DFT results

Compound	Symmetry	Case	Method	Remark	Result	measured
NaGeSb	R3m	-	r²SCAN	doubtful: the gap is so narrow that the bands may be inverted	mean electron effective mass 0.25 electron masses	-
RaPbWO6	P312	-	r²SCAN	-	lowest optical phonon at the zone centre (negative if imaginary) 34.40 cm⁻¹; mean electronic relative permittivity 4.467; long-wavelength refractive index (mean over directions) 2.114	-
Hf2InN	P63/mmc	-	r²SCAN	-	resistivity at 300 K 24 μΩ cm	-
LuZnPO	R-3m	-2.4% uniaxial strain along [1-100], other dimensions held	r2SCAN0	-	calculated band gap 2.5 eV	-
Li3SbSe2S2	Fmm2	-	LDA	doubtful	mean electron effective mass 0.65 electron masses	-
Al4SeS3Cl4	P3m1	-	LDA	-	hole mass (harmonic mean over directions) 1.168 m_e; highest zone-centre vibration of the computed cell 579.7 cm⁻¹; energy of mixing from AlSCl and AlSeCl in the P3m1 structure 2.123 meV/atom	-
Ti2CuAl9	P-3m1	-	PET-OMat-S (machine-learned potential)	-	volume 16 Å³ per atom	-
InAl2P2As	I-4m2	-1.5% (110) biaxial strain	GGA-PBEsol	-	energy relative to the unstrained cell 3.596 meV/atom; mean in-plane stress, positive in tension -1.678 GPa	-
SrCa3Te2S2	Cmmm	-1.5% biaxial strain in the (001) plane	r2SCANh+SOC	-	calculated smallest direct gap 2.530 eV	-
ordered InAs0.25P0.75	Cm	-	HSE06	-	formation energy -0.3 eV per atom	-
In2Te	R-3m	-	GGA-PBEsol	-	volume 30 Å³ per atom	-
CoPtF6	R-3	-0.8% (10-10) biaxial strain	r²SCAN	-	volume 12 Å³ per atom	unstrained CoPtF6 (R-3): volume = 12.46 Å³/atom (diffraction)
AgBO2	I-42d	-	GGA-PBEsol	-	mean electron effective mass 0.49 electron masses	-
GaAl2AsBi2	P3m1	-	PET-OMat-S (machine-learned potential)	-	formation energy 0.0 eV per atom	-
GaAs	P63/mmc	-	GGA-PBEsol	-	resistivity times mean free path, ρλ (along c) 10.07 10⁻¹⁶ Ω m²	-
BaLaTi2O6	P4/mmm	-	LDA	-	density of states within about 0.2 eV of the Fermi level 0.265 states/eV per atom	-
PtAl	P3m1	-	r²SCAN	-	resistivity at 300 K 18 μΩ cm	PtAl (cubic chiral B20 (FeSi type), P213): resistivity = 51 μΩ cm (single crystal, 300 K, electrical transport)
Cu2Sb	Fm-3m	-	GGA-PBEsol	without LO-TO splitting	highest zone-center phonon frequency 188 cm⁻¹	-
CsCuS	Cmcm	-	r²SCAN	without LO-TO splitting	highest zone-center phonon frequency 422 cm⁻¹	-
CaB2ZrO6	R-3c	-	GGA-PBEsol	-	formation energy -3.0 eV per atom	-
Pb2HgSnTe4	R3m	-	r²SCAN	-	formation energy -0.3 eV per atom	-
Pb2CdO2I2	C2/m	-	G0W0+BSE	-	refractive index at 589 nm with excitons 2.797	-
MgAu2F8	C2/m	-3% (001) biaxial strain	r2SCAN+D3(BJ)	without LO-TO splitting	highest zone-center phonon frequency 652 cm⁻¹	-
ordered K0.8Li0.2I	R-3m	-	GGA-PBEsol	without LO-TO splitting	highest zone-center phonon frequency 222 cm⁻¹	-